Benchmark for Y2CH2 (P-3m1)

Lattice constant a
- calculated, DFT (PBEsol): 3.622 Å
- calculated, r2SCAN meta-GGA: 3.665 Å
- expt.: 3.656 Å (diffraction)

Lattice constant c
- calculated, r2SCAN meta-GGA: 6.001 Å
- calculated, DFT (PBEsol): 5.926 Å
- expt.: 5.997 Å (diffraction)

Volume
- calculated, HSE06+D3: 13.39 Å³/atom
- calculated, PET-OMAD-S (machine-learned potential): 13.54 Å³/atom
- calculated, optB86b-vdW: 13.77 Å³/atom
- calculated, DFT (PBE): 13.97 Å³/atom
- calculated, r2SCAN+rVV10: 13.87 Å³/atom
- calculated, DFT (PBEsol): 13.47 Å³/atom
- calculated, r2SCAN meta-GGA: 13.97 Å³/atom
- expt.: 13.88 Å³/atom (diffraction)